Computed values

Compound	Symmetry	System	Theory	Remark	Result	measured
cubic Ni$_{20}$B$_6$Sn$_3$	Fm$\bar{3}$m, #225	-1.5% [111] uniaxial strain	PBEsol	-	mean atomic volume 10.1 Å³ per atom	unstrained Ni20B6Sn3 (Fm-3m): volume 10.26 Å³/atom (diffraction)
tetragonal Hf$_3$TiO$_8$	P$\bar{4}$m2, #115	-	PBEsol	-	mean atomic volume 10.5 Å³ per atom	-
orthorhombic MnFe$_2$Co$_4$Ni$_5$	Pmm2, #25	(001) in-plane biaxial strain of -0.8%	MACE-MPA-0 (machine-learned potential)	-	mean atomic volume 11.2 Å³ per atom	-
HfZrTi2Si4	Pmmm	at 20 GPa	r2SCAN	-	lattice constant a 3.655 Å; length of lattice vector b 4.155 Å; c-axis length 7.469 Å; theoretical density 6.993 g cm⁻³; avg. NN distance r$_{NN}$ 2.577 Å; smallest first-neighbour distance of titanium 2.541 Å	-
zinc-blende GaAs	F$\bar{4}$3m, #216	(110) in-plane biaxial strain of -1%	PBE+D3	without LO-TO splitting	ω$_{max}$(Γ) 271 1/cm	unstrained GaAs (F-43m): highest zone-centre phonon 267.5 cm⁻¹ (zone-centre TO phonon)
MnBi$_2$Te$_4$	-	2D form	HSE06	-	E$_{vac}$ − E$_{CBM}$ 3.77 eV	-
Sr2HfSnO6	Fm-3m	-	PBEsol	-	formation energy -2.86 eV/atom	-
tetragonal MnFePtNi$_5$	P4/mmm, #123	-	WC	-	electronic density of states near the Fermi level (within about 0.2 eV) 0.715 states/eV per atom; spin polarization near the Fermi level -33.15 %; maximum local spin moment 3.234 μB	-